Computed values

| Formula | Symmetry | System | Method | Remark | Result | observed |
|---|---|---|---|---|---|---|
| Mg₂CoCuSb₂ | P4̄m2, tetragonal | - | r²SCAN+rVV10 | - | atomic volume 19 Å3/atom | - |
| Hf2TiC3 | P-3m1 | - | r2SCAN | - | E_form -1.0 eV/atom | - |
| zinc-blende cobalt mononitride | - | - | r2SCAN | - | compression modulus 198 GPa | - |
| PbIn₁₆Se₇S₁₆ | Cm, monoclinic | - | HSEsol | - | computed band gap 1.7 eV | - |
| NaHg₂InS₄ | I4̄2m, tetragonal | - | r²SCAN+rVV10 | - | D_calc 5.35 g/cm^3; energy relative to competing phases 71 meV atom⁻¹; cohesive energy E_c 2.81 eV/atom | - |
| W₇Sb₈Se₁₄ | P3, trigonal | - | r²SCAN+D4 | - | atomic volume 27 Å3/atom | - |
| (123̄0)-oriented La₇Rh₆ surface | P6₃/m, hexagonal | - | r2SCAN | - | WF 2.2 eV | - |
| AlTi₃O₈ | C2/m, monoclinic | - | r²SCAN+U | the magnetic order is undecided | total magnetic moment per atom 0.1 μB/atom | - |
| HfW8Al | P4/m | - | r2SCAN | - | E_form 0.0 eV/atom | - |
| Ni2ZrSn | P63/mmc | - | r2SCAN | - | elastic shear modulus 72 GPa; elastic modulus 188 GPa | - |
| BeSiSb2 | I-42d | Ga on Si's site | derived from HSE06, and from a hydrogen-like model (on r²SCAN's band mass), and from the study of a defect (r²SCAN, against HSE06's band edges) | - | formation energy of ionized Ga at the VBM 0.40 eV | - |
| Nd7O8Te2 | I4mm | - | r²SCAN+D4 | 4f moments left out; the magnetic order is undecided | maximum magnetic moment on an individual atom 0.03 Bohr magnetons; magnetization 0.02 T; magnitude of the spin polarization at the Fermi level 8 % | - |
| Ge₂Ir₂O₃ | P1̄, triclinic | - | r2SCAN | - | D_calc 9.63 g/cm^3; energy relative to competing phases 219 meV atom⁻¹; cohesive energy E_c 5.36 eV/atom; DOS at the Fermi level 0.31 per eV per atom | - |
| (1̄11)-oriented Bi₂Mg₁₆Cd₇Te₂₃ surface | P1, triclinic | - | r2SCAN | - | specific surface energy 0.4 J/m² | - |
| Mg₃Ga₆Al₄Sn₃P₁₆ | P4̄3n, cubic | - | HSE06 | - | computed band gap 2.3 eV | - |
| L12 VPt₃ | - | - | r2SCAN | - | E_form -0.5 eV/atom | VPt3 (I4/mmm): formation enthalpy = -110 kJ/mol (direct synthesis calorimetry at 1473 K) |
| LiAs3O8 | P2/c | - | r²SCAN+rVV10 | - | atomic volume 9 Å3/atom | - |
| AlGe₂VO₈ | Cmmm, orthorhombic | - | r²SCAN+rVV10 | - | atomic volume 9 Å3/atom | - |
| Au₂Ti₆N₅ | P4/mmm, tetragonal | - | r2SCAN | - | atomic volume 12 Å3/atom | - |
| Na | Im-3m | - | r2SCAN | - | D_calc 1.01 g/cm^3; cohesive energy E_c 1.08 eV/atom; DOS at the Fermi level 0.447 per eV per atom | density = 0.971 g/cm³ (at STP), cohesive energy = 108 kJ/mol (bcc, 0 K) |
| calcium thioaluminate | Fddd, orthorhombic | - | PBEsol ΔSCF, scaled to measurement | - | estimated energy of the first Ce³⁺ 4f–5d absorption band 3.04 eV | - |
| (331)-oriented half-Heusler HfIrAs surface | - | - | r2SCAN | - | specific surface energy 1.9 J/m² | - |
| GdBi₁₅Te₁₅Se₁₆S | P1, triclinic | - | r²SCAN+rVV10 | - | D_calc 7.24 g/cm^3 | - |
| KZn(NH2)2F | Cmcm | - | HSE06 | - | computed band gap 4.0 eV | - |